At the HISS level, a (100) slab of orthorhombic MgZn₂Se₂Te (#44) (4.1 Å film) shows an E_vac − E_VBM of 6.79 eV.

At the HSE06 level, the (100) surface of In2GaAs2Sb (I-4m2) (10.7 Å film) (remark: doubtful: it includes the strain energy of another functional's geometry) shows a γ_surf of 0.47 J/m².

At the PBEsol+DMFT level, NbFeSe2 (P21/c) shows a computed E_gap of 0.00 eV.

According to r2SCAN, a strontium-for-potassium substitution (Sr_{K}) (next to 6 Cl) in monoclinic K₅AuCl₄ (#12) (1 in 25) has a unit-cell edge length a of 15.04 angstrom, a lattice constant b of 4.468 angstrom, a length of lattice vector c of 11.13 angstrom, an average bond length at the dopant site (6 nearest neighbors) of 2.928 angstrom and a relative change in volume per atom of 0.503 %.

As measured, La2MoO6 (I41/acd) has an optical gap of 3.65 eV (at an unstated temperature, by reflection spectroscopy, on a powder). At the BEEF-vdW level, a cobalt-for-molybdenum substitution (Co_{Mo}) in tetragonal La₂MoO₆ (#142) (1 in 4) shows a computed largest energy gap near the Fermi level of 1.218 eV and a computed HOMO-LUMO energy gap ΔE_HL of 0.049 eV.

According to WC, the (110) surface of CoNi2Sn4 (C2/m) (3.8 Å film) has a density of electronic states g(E) within roughly 0.2 eV on either side of the Fermi level of 0.925 states/eV per atom, a degree of spin polarisation around E_F of -52.13 % and a maximum local spin moment of 1.670 μB.

At the PBEsol level, a neutral missing tin atom (v_{Sn}) in monoclinic AgInSn (#10) (24-atom cell) shows a density of electronic states g(E) within roughly 0.4 eV on either side of the Fermi level of 0.387 states/eV per atom.

According to PBEsol, a (110) slab of tetragonal Zr₅Zn (#123) (4.5 Å film) has a density of electronic states g(E) within roughly 0.2 eV on either side of the Fermi level of 1.274 states/eV per atom.

According to HSE06, a (110) slab of tetragonal Zr₂NbAg (#123) (4.8 Å film) has a workfunction of 3.88 eV.

According to HSEsol, an iron-for-manganese substitution (Fe_{Mn}) in a sheet of manganese disulfide (8.33% Fe) (remark: doubtful: the k-mesh, or the interpolation on it, may be too coarse) has an E_vac − E_VBM of 6.06 eV.

At the r2SCAN level, a (101) slab of tetragonal Cu₂CoBr₄ (#121) (9.9 Å film) shows an E_vac − E_VBM of 5.70 eV.

At the r2SCAN level, monoclinic K₂CdSnS₄ (#5) shows a hole effective mass m_h* harmonically averaged over directions of 0.981 m_0.

At the HSE06 level, an iron-for-iridium substitution (Fe_{Ir}) (site 1 of 2) in tetragonal Sc₄Ir₃Ni (#139) (1 in 12) shows a density of electronic states g(E) within roughly 0.4 eV on either side of the Fermi level of 0.306 states/eV per atom.

At the PBEsol level, a neutral missing palladium atom (v_{Pd}) (site 1 of 3) in orthorhombic Pd₅CuSn₂ (#55) (32-atom cell) shows a density of electronic states g(E) within roughly 0.4 eV on either side of the Fermi level of 0.364 states/eV per atom.

At the r²SCAN+D4 level, orthorhombic La₄AsPTe₂ (#25) (remark: doubtful: it includes the strain energy of another functional's geometry) shows a ΔE_f of -1.90 eV/atom.

According to r²SCAN+D3(BJ), a neutral H interstitial in SrCaCu2F8 (I-4) (24-atom cell) has a M_tot per cell of 3 μB and a maximum local spin moment of 0.758 μB.

At the r²SCAN+D3(BJ) level, a chlorine-for-sulfur substitution (Cl_{S}) (next to 3 Ti) in trigonal TiPtS₄ (#164) (1 in 16) shows a density of electronic states g(E) within roughly 0.4 eV on either side of the Fermi level of 0.314 states/eV per atom.

At the r2SCAN level, tetragonal AlB₂As₃ (#119) shows a ΔE_f of -0.09 eV/atom.

At the HLE17 level, monoclinic Nb₂Ru₂Al (#12) shows a density of electronic states g(E) within roughly 0.4 eV on either side of the Fermi level of 0.887 states/eV per atom.

At the r²SCAN+D3(BJ) level, an oxygen-for-nitrogen substitution (O_{N}) (site 2 of 3) in monoclinic YWN₃ (#6) (1 in 21) shows a computed largest energy gap near the Fermi level of 0.585 eV and a computed HOMO-LUMO energy gap ΔE_HL of 0.000 eV.

According to r2SCAN, Cu4Bi4Hf2O8SeS3 (Amm2) has an average bond length from S to its 4 closest atoms of 2.382 angstrom.

According to BEEF-vdW, a neutral Pt interstitial in HfTa2Pt2S10 (P-1) (30-atom cell, from the pure elements) (remark: doubtful: it includes the strain energy of another functional's geometry) has an E_f of 1.18 eV.

According to SevenNet-0 (machine-learned potential), monoclinic SiC₃O₈ (#5) has a cell volume per atom of 10.4 Å³ per atom.

According to PBEsol, neutral xenon at an interstitial site (Xeᵢ) in orthorhombic Sr₂CaIr (#62) (32-atom cell) has a density of electronic states g(E) within roughly 0.4 eV on either side of the Fermi level of 0.556 states/eV per atom.

According to PBEsol, the (100) surface of Ru2Ir3Co2 (C2/m) (4.3 Å film) has a density of electronic states g(E) within roughly 0.2 eV on either side of the Fermi level of 1.527 states/eV per atom, a degree of spin polarisation around E_F of -15.53 % and a maximum local spin moment of 1.664 μB.

At the HSE06 level, Sr3IrO6 (C2/m) shows a theoretical density of 6.173 g cm⁻³, an average distance from each atom to its closest neighbor of 2.098 angstrom, a unit-cell edge length a of 10.07 angstrom, a lattice constant b of 5.890 angstrom, a length of lattice vector c of 5.986 angstrom and an interaxial angle β in the conventional cell of 123.3 °.

According to r2SCAN, a (112̄0) slab of trigonal BaMgAsH (#156) (6.8 Å film) has an E_vac − E_VBM of 4.14 eV.

According to r²SCAN+rVV10, neutral antisite aluminum on the arsenic sublattice (Al_{As}) (site 2 of 2) in tetragonal Al₄PAs₃ (#121) (64-atom cell) has a M_tot per cell of 2 μB and a maximum local spin moment of 0.357 μB.

According to PBEsol, Hf2ZnIn (P4/mmm) has a bulk modulus B of 115 GPa.

According to r2SCAN, monoclinic Sn₅Ge₆C (#8) has a unit-cell edge length a of 15.51 angstrom, a lattice constant b of 4.123 angstrom and a length of lattice vector c of 9.903 angstrom.

According to r2SCAN, a (101̄1) slab of rhombohedral Co₂AgSn₄ (#166) (10.7 Å film) has a workfunction of 4.43 eV.

At the mBEEF level, a chlorine-for-oxygen substitution (Cl_{O}) in tetragonal BaSc₂O₄ (#141) (1 in 16) shows a M_tot per cell of 0.999 μB and a maximum local spin moment of 0.290 μB.